DFT results

## Ba₂S₆ScU in No. 14
r2SCAN+rVV10 results
volume: 25.7 Å³ per atom

## RaNi2(AsO4)2 in R-3
r2SCAN+U results
volume: 13.4 Å³ per atom

## CrCsSe₃ in No. 2
r2SCAN+rVV10 results
volume: 30.1 Å³ per atom

## Ga₃RhZr₃ in No. 63
r²SCAN results
volume: 18.1 Å³ per atom

## Br₇CrIn₄ in No. 12
r2SCAN+U+rVV10 results
volume: 30.0 Å³ per atom

## CCoPdSc₂ in No. 123
r²SCAN results
volume: 14.9 Å³ per atom

## Y2Zn3Al in Fmmm
r²SCAN results
volume: 20.4 Å³ per atom

## AlBa₄P₄ in No. 137
r2SCAN+rVV10 results
volume: 31.4 Å³ per atom

## Al₃Ir in No. 194
r²SCAN results
volume: 15.3 Å³ per atom

## As₂LiO₇Y in No. 5
r²SCAN results
volume: 13.7 Å³ per atom

## Cl₂F₆Ga₂Pb in No. 164
r2SCAN+rVV10 results
volume: 20.2 Å³ per atom

## MgSbF6 in R-3
r²SCAN results
volume: 13.9 Å³ per atom

## Ag₂CaZn₉ in No. 166
r²SCAN results
volume: 15.8 Å³ per atom

## InPo₂Sc in No. 166
r2SCAN+rVV10 results
volume: 32.4 Å³ per atom

## C7H4CoO2S in C2/c
r2SCAN+rVV10 results
volume: 11.2 Å³ per atom

## KMnPuBr6 in P-31c
r2SCAN+U results
volume: 35.8 Å³ per atom

## HfZnGaAl in Pmmm
r²SCAN results
volume: 16.2 Å³ per atom

## Be₁₃Sr in No. 226
r²SCAN results
volume: 10.1 Å³ per atom

## Cl₃Er₂N in No. 12
r2SCAN+rVV10 results
volume: 21.4 Å³ per atom

## Mo2N in R-3m
r²SCAN results
volume: 11.9 Å³ per atom
experiment: Mo2N (I41/amd): volume 11.76 Å³/atom (diffraction)

## Sr2Ag3Zn5 in Ibam
r²SCAN results
volume: 21.2 Å³ per atom

## CeCo₂Cs₂O₆ in No. 166
r2SCAN+U results
volume: 19.1 Å³ per atom

## Rh₃Y₇ in No. 186
r²SCAN results
volume: 26.0 Å³ per atom

## FeMn₅O₁₂ in No. 12
r2SCAN+U+rVV10 results
volume: 10.4 Å³ per atom